Calculated properties

* monoclinic Ni8Pt2Zn (C2/m): DFT (r2SCAN) net spin moment 0.53 μB per atom
* ScZn (Pnma): DFT (r2SCAN) net spin moment 0.06 μB per atom
* orthorhombic Ni10YZr (Pmmm): DFT (r2SCAN) net spin moment 0.28 μB per atom
* tau-B6Co21V2: DFT (r2SCAN) net spin moment 0.86 μB per atom
* monoclinic O6OsSrTi (C2): DFT (r2SCAN) net spin moment 0.00 μB per atom
* monoclinic Au2Ba8Rh3 (C2/m): DFT (r2SCAN) net spin moment 0.05 μB per atom
* tetragonal MgSc2Y3 (P4/mmm): DFT (r2SCAN) net spin moment 0.01 μB per atom
* cubic GaInTi6 (Pm-3): DFT (r2SCAN) net spin moment 0.00 μB per atom
* hexagonal Ga3ScZr5 (P6_3/mcm): DFT (r2SCAN) net spin moment 0.13 μB per atom
* Sr2FeTeO6 (P-1): r2SCAN+U net spin moment 0.00 μB per atom
* trigonal Cl6NpPbRb (P-31c): r2SCAN+U net spin moment 0.44 μB per atom
* cubic FeGeRhTi (F-43m): DFT (r2SCAN) net spin moment 0.00 μB per atom
* triclinic Fe2MgO6Y (P1): r2SCAN+U net spin moment 0.00 μB per atom
* NaCaMgFeSi4O12 (C2): r2SCAN+U net spin moment 0.00 μB per atom
* triclinic C2CsMnO6 (P-1): r2SCAN+U net spin moment 0.00 μB per atom
* monoclinic Bi2CoNi2S2 (C2/m): DFT (r2SCAN) net spin moment 0.00 μB per atom
* tetragonal Ni3ScTi2 (P4/mmm): DFT (r2SCAN) net spin moment 0.00 μB per atom
* triclinic Fe3Zn2 (P-1): DFT (r2SCAN) net spin moment 1.56 μB per atom
* tetragonal Hf2InTi (I4/mmm): DFT (r2SCAN) net spin moment 0.00 μB per atom
* triclinic FeHfRbS3 (P-1): DFT (r2SCAN) net spin moment 0.00 μB per atom
* YSc3Rh (Pmmn): DFT (r2SCAN) net spin moment 0.00 μB per atom
* monoclinic Ag3Br2Cl6Os (C2/m): r2SCAN+rVV10 net spin moment 0.00 μB per atom
* cubic CGaMn3 (Pm-3m): DFT (r2SCAN) net spin moment 0.00 μB per atom [experiment: saturation moment per atom = 0.6622 μB (powder, in a saturating field, 4.2 K, high-field magnetisation)]
* orthorhombic Pb3Pd2RhY2Yb (Amm2): DFT (r2SCAN) net spin moment 0.00 μB per atom
* tetragonal Cu3GdO8Pb2Sr2 (P4/mmm): r2SCAN+U net spin moment 0.00 μB per atom
* orthorhombic RhTiV (Cmmm): DFT (r2SCAN) net spin moment 0.00 μB per atom
* rhombohedral FMgMn5O7 (R3m): r2SCAN+U net spin moment 0.00 μB per atom
* orthorhombic AgCu4F7 (Imm2): r2SCAN+U net spin moment 0.00 μB per atom
* Na3OsO5 (P3121): DFT (r2SCAN) net spin moment 0.00 μB per atom
* monoclinic Sb3Sc4 (C2/m): DFT (r2SCAN) net spin moment 0.21 μB per atom
* cubic AlCr2Se4 (Fd-3m): DFT (r2SCAN) net spin moment 0.99 μB per atom
* hexagonal Ge2NiSc6 (P-62m): DFT (r2SCAN) net spin moment 0.35 μB per atom